First-principles data

Q: What does MACE-MPA-0+D3(BJ) (machine-learned potential) give for 2H-SnS2 [P-3m1] (+0.5% biaxial strain in the (0001) plane)?
A: The volume is 22.3 Å^3/atom.

Q: What does SevenNet-l3i5+D3(BJ) (machine-learned potential) give for wurtzite copper monochloride (uniaxial strain ε = -1% along [11-20])?
A: The volume is 18.8 Å^3/atom.
Experiment gives unstrained CuCl (P63mc) a volume of 21.25 Å³/atom (diffraction).

Q: What does SevenNet-l3i5 (machine-learned potential) give for hexagonal HfMo2N3 [No. 187]?
A: The volume is 10.7 Å^3/atom.

Task: estimate the PBE result for Pd3Ge [Pm-3m].
Answer: volume 15.2 Å^3/atom

Task: estimate the SevenNet-l3i5 (machine-learned potential) result for tetragonal SmPd2Ga2 [No. 139] (biaxially strained by -1% in the (110) plane) (remark: doubtful: it relaxed to a cell whose proportions differ from the given one's by over 8%).
Answer: volume 19.1 Å^3/atom
In the lab, unstrained SmPd2Ga2 (I4/mmm) shows a volume of 18.52 Å³/atom (298 K, diffraction).

Q: What does PET-OMAD-S (machine-learned potential) give for hexagonal Mg2ZnO3 [No. 187] (biaxially strained by +1% in the (0001) plane)?
A: The volume is 11.3 Å^3/atom.

Task: estimate the r2SCAN result for tetragonal ZrNbN2 [No. 123] (biaxially strained by +3.6% in the (001) plane).
Answer: volume 12.0 Å^3/atom

Task: estimate the PBEsol+D3(BJ) result for Hg2SSe [P3m1] (-1.2% biaxial strain in the (0001) plane).
Answer: volume 26.4 Å^3/atom

Q: What does PBE+U give for tetragonal HgZnCrO4 [No. 95]?
A: The volume is 12.4 Å^3/atom.

Task: estimate the PBE result for hcp lutecium.
Answer: volume 29.2 Å^3/atom
Experimentally, it has a volume of 29.69 Å³/atom (diffraction).

Q: What does PET-OMat-S (machine-learned potential) give for beta1-NiZn [No. 123] (uniaxial strain ε = -1.5% along [100])?
A: The volume is 12.0 Å^3/atom.
As measured, unstrained NiZn (P4/mmm) has a volume of 12.19 Å³/atom (diffraction).

Task: estimate the PBE result for cubic Hg4Te3Se [No. 215] (remark: doubtful).
Answer: volume 35.3 Å^3/atom

Q: What does optB88-vdW give for rhombohedral Ga2Se2Te [No. 160]?
A: The volume is 24.8 Å^3/atom.
Measurements on Ga2Se2Te (I41md) find a volume of 28.26 Å³/atom (diffraction).

Task: estimate the PBE result for trigonal Ti2Si3C5 [No. 156].
Answer: volume 11.6 Å^3/atom

Task: estimate the PBE result for rutile germanium(IV) oxide [No. 136].
Answer: volume 9.8 Å^3/atom
In the lab, it shows a volume of 9.26 Å³/atom (diffraction).

Task: estimate the PET-OMat-S+D3(BJ) (machine-learned potential) result for tetragonal TaVO5 [No. 107] (pressure: 4 GPa).
Answer: volume 16.9 Å^3/atom
Experimentally, TaVO5 (Pnma) at ambient pressure has a volume of 16.19 Å³/atom (diffraction).